Computed values

| formula | space group | system | theory | remark | calculated energy gap [eV] | experiment |
|---|---|---|---|---|---|---|
| ZnGaAsS | R3m | -0.8% biaxial strain in the (0001) plane | DFT (r2SCAN) | - | 1.5 | - |
| NiZn2Ga | P63/mmc | - | hybrid DFT (HSE06) | - | 0.0 | - |
| LaMnNSi | P4/nmm | ε_[001] = -1.2%, uniaxial | DFT (LDA) | - | 0.0 | - |
| FeHf$_2$PtSb$_2$ | I$\bar{4}$2d | +2.4% isotropic strain within the (001) plane | ωB97X | - | 5.3 | - |
| CuIn$_2$Ni$_2$Sn | P3m1 | - | DFT (r2SCAN) | - | 0.0 | - |
| KTe$_6$U$_2$ | Immm | - | hybrid DFT (HSE06) | - | 0.0 | - |
| MgPbSnTe3 | P3m1 | +3% uniaxial strain along [0001] | hybrid DFT (HSE06) | - | 0.2 | - |
| Ga4AlP3As2 | Imm2 | - | PBE0 | - | 2.7 | - |
| La$_2$O$_7$Pd$_2$ | Fd$\bar{3}$m | using the La$_2$Ni$_2$O$_7$ cell parameters | hybrid DFT (HSE06) | - | 2.3 | - |
| InS$_5$ScTe | P1 | - | hybrid DFT (HSE06) | - | 2.4 | - |
| dihafnium silicide | P$\bar{6}$2m | - | hybrid DFT (HSE06) | - | 0.0 | - |
| Ga$_3$Ir$_3$NbTa$_2$ | Amm2 | Amm2 site ordering, fraction of unlike pairs = 0% | DFT (LDA) | - | 0.0 | - |
| chalcopyrite AgAlSe2 | I-42d | +1% uniaxial strain along [001] | hybrid DFT (HSE06) | - | 2.3 | unstrained AgAlSe2 (I-42d): band gap = 2.5 eV |
| ordered Sn$_{0.2}$Si$_{0.8}$C | Cm | - | GFN1-xTB (tight binding) | - | 1.8 | - |
| BaC$_2$CoO$_6$ | R$\bar{3}$m | non-spin-polarized | v2-sregTM | doubtful: the cells may be in different spin or electronic states, so their differences needn't come from the stated change | 0.0 | - |
| palladium | - | +1.5% isotropic strain within the (111) plane | vdW-DF3-opt1 | - | 0.0 | unstrained Pd (Fm-3m): band gap = 0 eV (a metal, no gap) |
| HfLa$_2$Rh$_4$Si$_3$ | P$\bar{4}$m2 | using the La$_2$HfRh$_4$Ge$_3$ cell parameters | DFT-PBEsol | - | 0.0 | - |
| Al$_3$Au$_3$ScZr$_2$ | Amm2 | +2% isotropic strain within the (001) plane | hybrid DFT (HSE06) | - | 0.0 | - |
| Cu$_5$Ta$_3$ | P4/mmm | - | hybrid DFT (HSE06) | - | 0.0 | - |
| BrI$_5$Rb$_2$V | I4mm | - | hybrid DFT (HSE06) | - | 1.0 | - |
| MgZnSe2 | Fdd2 | - | MS2 | - | 2.4 | - |
| Cu$_5$NiSn$_2$ | R3m | - | DFT-PBEsol | - | 0.0 | - |
| Cu$_2$O$_4$Zn | I4$_1$/a | - | DFT (LDA) | - | 0.5 | - |
| V5Mn4Cu | P4/mmm | at 3 GPa | vdW-DF-cx | - | 0.0 | - |